- monoclinic NaTlIn2ICl3 (Pm): LDA average electron effective mass 0.48 m_0
- UAl2 (Fd-3m): WC net spin moment 0.75 μB per atom
- trigonal HfMo2CrN4 (P3m1): GGA-PBEsol net spin moment 0.17 μB per atom
- LaAlHfO5 (C2/c): LAK hole eff. mass (directional harmonic avg.) 2.703 m_0, median optical transition energy 9.615 eV
- monoclinic CaAgZnSi2 (C2): SevenNet-l3i5 (machine-learned potential) formation energy from the elements -0.31 eV/atom
- orthorhombic MnFe8Pt2Pd (Amm2): EV93 (remark: not the ground state) net spin moment 2.26 μB per atom
- orthorhombic Sr2Cu2O5 (Pbam), under uniaxial strain of +2.4% in the [100] direction, other dimensions fixed: HSE (remark: doubtful) calculated band gap Eg 0.45 eV
- trigonal LaScAg2Cd2P4 (P3m1): PET-OMAD-S (machine-learned potential) formation energy from the elements -0.63 eV/atom
- trigonal AuAgCl6 (P312), ε_biax = +1.5% in the (0001) plane: PBEsol0 (remark: doubtful) calculated band gap Eg 1.78 eV
- orthorhombic BaSr3O8 (Pmm2), shear strain of +2.25% between the [001] and [100] directions: DD-r²SCANH calculated band gap Eg 6.03 eV
- Ti2ZnN (P63/mmc), +3.38% shear strain between [0001] and [11-20]: vdW-DF D(E) averaged from about 0.2 eV below to about 0.2 eV above EF 0.595 states/eV per atom, energy relative to the unstrained structure 4.212 meV atom⁻¹, shear component of the stress tensor 2.862 GPa
- monoclinic C3H3BrN2Se3 (P21/m): rVV10 average electron effective mass 1.74 m_0
- AlH3 (R-3c), at 15 GPa: GW (G0W0@PBEsol) calculated band gap Eg 4.44 eV; vs lab value: AlH3 (R-3c) at ambient pressure: optical gap 3.72 eV (powder, UV-vis diffuse reflectance absorption edge)
- tetragonal Cs2AgBr7 (I4/mmm): DD-RSH-CAM calculated band gap Eg 1.60 eV
- trigonal Mo3Pt2NiSi3 (P3m1): GGA-PBEsol average volume per atom 16.0 A^3/atom
- orthorhombic indium(II) sulfide (InS) (Pnnm), shear strain of +1.5% between the [010] and [001] directions: DD-r²SCANH calculated Eg^dir 2.717 eV; vs lab value: unstrained InS (Pnnm): smallest direct gap 2.44 eV (single crystal, 300 K, optical measurements)
- monoclinic CuZnGaSe3 (Cm): HSE calculated band gap Eg 0.45 eV
- tetragonal HfZrPt2Pd4 (P4/mmm), under biaxial strain of +1.6% in the (110) plane, other dimensions fixed: GGA-PBEsol (remark: doubtful: the average over energy may be far from the value at the Fermi level itself, and can even change the other way) D(E) averaged from about 0.2 eV below to about 0.2 eV above EF 0.286 states/eV per atom
- tetragonal GeSeS (P4/mbm): HSE calculated band gap Eg 0.00 eV
- tetragonal Ta2TiNb12 (I4/m), -1.5% uniaxial strain parallel to [001]: r²SCAN average lateral strain 0.559 %
- monoclinic Cs2Rb2AgAuP2 (C2), shear strain of +2.4% between the [010] and [100] directions: r²SCAN average electron effective mass 0.47 m_0
- rhombohedral SnSbTe3 (R-3): PBEsol+D3 (remark: doubtful: it includes the strain energy of another functional's geometry) formation energy from the elements -0.07 eV/atom
- triclinic CaMgMo2N6 (P1), ε_biax = -1% in the (010) plane: PET-OMAD-S (machine-learned potential) average volume per atom 13.7 A^3/atom
- monoclinic YScN2 (C2): r²SCAN average volume per atom 13.1 A^3/atom
- tetragonal Ti3Pd5 (P4/mmm): MEAM (force field) average volume per atom 15.2 A^3/atom
- orthorhombic C2Cl4N3P (Cmcm): r²SCAN+D3(BJ) formation energy from the elements -0.30 eV/atom
- monoclinic SrCaPb2Te4 (P2/m): HSE calculated band gap Eg 2.07 eV
- monoclinic MnVCl4I2 (C2/m): rVV10 (remark: without LO-TO splitting) highest-frequency Γ mode without LO–TO splitting 328 cm⁻¹
- hexagonal TiMoMgC (P63mc), in the TiMoInC lattice: GGA-PBEsol D(E) averaged from about 0.2 eV below to about 0.2 eV above EF 0.730 states/eV per atom
- trigonal Ba2I3Br (P-3m1): GGA-PBEsol calculated Eg^dir 2.253 eV
- rhombohedral caesium hexafluorobromate (CsBrF6) (R-3m): HSE calculated Eg^dir 5.338 eV, median optical transition energy 9.482 eV
- tetragonal Rb2AgAuH6 (I4/mmm): HSE (remark: doubtful: it includes the strain energy of another functional's geometry) formation energy from the elements -0.11 eV/atom